Computed values

ZnPbPSb (Pmm2) / PBEsol / energy of formation: 0.11 eV/atom
WZ InP / WC / elastic constant C33: 127.8 GPa / elastic constant C44: 26.08 GPa / Poisson's ratio (Hill average): 0.292 / Vickers hardness (empirical estimate): 4.752 GPa / longitudinal speed of sound in a polycrystal: 4.788 km/s / transverse speed of sound in a polycrystal: 2.595 km/s; vs measured: InP (F-43m): Poisson's ratio = 0.36, microindentation hardness = 4.1 GPa, transverse speed of sound = 3.08 km/s; InP (zincblende, F-43m): longitudinal speed of sound = 5.13 km/s (300 K)
Lu<sub>2</sub>TaNbO<sub>8</sub> (No. 3), under uniaxial strain of -0.75% in the [100] direction / PBE / longest distance from Lu to its first shell of neighbours: 2.573 Å / mean transverse strain: 0.285 %
Sb2Se2Te (R-3m), +2% biaxial strain in the (0001) plane / PBE+D3(BJ) / lattice constant a: 4.191 Å / lattice constant c: 27.95 Å / density: 6.199 g/cm³ / mean distance to the nearest neighbour: 2.899 Å / shortest distance from Sb to its first shell of neighbours: 2.836 Å / longest distance from Sb to its first shell of neighbours: 3.149 Å; vs measured: unstrained Sb2Se2Te (hexagonal, R-3m): a = 4.12, c = 29.5 Å (single crystal, approximate, end of single-phase solid solution range)
MgZnO<sub>2</sub> (No. 123) / GW (G₀W₀@PBEsol) / calculated band gap: 3.53 eV; vs measured: Mg0.5Zn0.5O (alloy): band gap = 4.5 eV (film, metastable solid solution)
Ca<sub>3</sub>CoGe<sub>2</sub>O<sub>8</sub> (No. 15) / PBE+U / lattice constant a: 9.890 Å / lattice constant b: 5.472 Å / lattice constant c: 13.44 Å / β of the conventional cell: 90.20 °
InAlP<sub>2</sub> (No. 216) / PBE0 / calculated smallest direct gap: 2.688 eV; vs measured: Al0.5In0.5P (alloy, F-43m): smallest direct gap = 2.69 eV (film, 5 K)
FeCoAl2 (Fm-3m) / PBEsol / mean Fermi velocity: 3.053 10⁵ m/s
ScZrH<sub>4</sub> (No. 166) / PET-MAD-S 1.6 (machine-learned potential) / volume: 9.2 Å³/atom
rock-salt InAs / LDA (remark: doubtful: it includes the strain energy of another functional's geometry) / energy relative to the zinc blende structure: 128.1 meV/atom
La<sub>2</sub>NiZnSb<sub>4</sub> (No. 115), pressurized to 2 GPa / PBEsol / lattice constant a: 4.287 Å / lattice constant c: 10.20 Å / density: 7.877 g/cm³ / mean distance to the nearest neighbour: 2.878 Å / shortest distance from Sb to its first shell of neighbours: 2.643 Å / longest distance from Sb to its first shell of neighbours: 3.328 Å
TiNiSi<sub>2</sub> (No. 123), under uniaxial strain of +2% in the [001] direction / PBEsol / lattice constant a: 3.751 Å / lattice constant c: 3.564 Å / density: 5.387 g/cm³ / mean distance to the nearest neighbour: 2.587 Å / shortest distance from Ti to its first shell of neighbours: 2.587 Å / longest distance from Ti to its first shell of neighbours: 2.653 Å
MnTi2HfO6 (R3) / PET-OMat-S (machine-learned potential) / volume: 11.5 Å³/atom
graphite (C) (No. 194) / LDA / volume: 8.3 Å³/atom; vs measured: volume = 8.82 Å³/atom (diffraction)
MoZrCrN<sub>3</sub> (No. 156), lattice parameters set to HfZrCrN<sub>3</sub> values / AM05 / density of states within about 0.4 eV of the Fermi level: 0.506 states/eV per atom / largest spin moment on one atom: 2.552 μB
WMoRu6 (P-6m2), +1% uniaxial strain along [0001] / PBE / lattice constant a: 5.486 Å / lattice constant c: 4.405 Å / density: 12.82 g/cm³ / mean distance to the nearest neighbour: 2.712 Å / shortest distance from Mo to its first shell of neighbours: 2.712 Å / longest distance from Mo to its first shell of neighbours: 2.743 Å
SnGeO4 (Cmmm) / LDA (VWN) / calculated smallest direct gap: 0.885 eV
PdNi<sub>3</sub>Si<sub>8</sub> (No. 65) / PBE / energy of formation: -0.28 eV/atom
TiTa (No. 65) / PBE / volume: 17.7 Å³/atom
face-centered cubic Ta / revTPSS (remark: doubtful: the cell is unstable against strain in DFT) / elastic constant C11: 117.2 GPa / elastic constant C12: 246.9 GPa / elastic constant C44: 68.18 GPa
rutile (TiO<sub>2</sub>) / PBE / volume: 10.7 Å³/atom; vs measured: volume = 10.39 Å³/atom (diffraction)
orthorhombic BaI<sub>2</sub> (No. 62), +3% (001) biaxial strain / PBE / lowest optical phonon at the zone centre (negative if imaginary): 14.69 cm⁻¹
Cr<sub>2</sub>PAs (No. 187), pressurized to 3 GPa / PBE / lattice constant a: 3.481 Å / lattice constant c: 5.529 Å / density: 6.005 g/cm³ / mean distance to the nearest neighbour: 2.420 Å / shortest distance from As to its first shell of neighbours: 2.480 Å / longest distance from As to its first shell of neighbours: 2.480 Å
TaV4WC6 (P-6), -0.8% biaxial strain in the (0001) plane / r²SCAN / strain normal to the (0001) plane: 0.347 %
Pd<sub>3</sub>Nb<sub>2</sub>Se<sub>8</sub> (No. 55), -1% (001) biaxial strain / PBEsol / energy relative to the unstrained cell: 0.770 meV/atom / mean in-plane stress, positive in tension: -0.481 GPa
TaNbN<sub>2</sub> (No. 187), 25% unlike-species pairs, P-6m2 ordering / PBEsol / density: 12.02 g/cm³ / mean distance to the nearest neighbour: 2.189 Å / lattice constant a: 2.951 Å / lattice constant c: 22.12 Å
Lu<sub>3</sub>ScCo<sub>2</sub> (No. 227) / PBE / energy of formation: -0.17 eV/atom
Nb<sub>3</sub>Mo<sub>3</sub>CoAg (No. 146), +1.5% (0001) biaxial strain / PBE / lattice constant a: 7.256 Å / lattice constant c: 8.632 Å / density: 9.282 g/cm³ / mean distance to the nearest neighbour: 2.555 Å / shortest distance from Ag to its first shell of neighbours: 2.840 Å / longest distance from Ag to its first shell of neighbours: 2.880 Å
KCo<sub>2</sub>SbAs (No. 107), under uniaxial strain of -0.75% in the [001] direction / PBEsol / density of states within about 0.2 eV of the Fermi level: 0.445 states/eV per atom / energy relative to the unstrained cell: 0.155 meV/atom / uniaxial stress, positive in tension: -0.272 GPa
BaSrMn<sub>2</sub>O<sub>6</sub> (No. 187) / rSCAN (remark: not the ground state) / net moment: 0.60 μB/atom
TaVRe (Imma), -1% uniaxial strain along [001] / PET-MAD-S 1.6 (machine-learned potential) / energy relative to the unstrained cell: 0.736 meV/atom / uniaxial stress, positive in tension: -1.499 GPa
perovskite MgGeO3 (Pnma), -1.5% uniaxial strain along [001] / rigid-ion Morse (force field) / volume: 9.3 Å³/atom; vs measured: unstrained MgGeO3 (C2/c): volume = 10.88 Å³/atom (293 K, diffraction)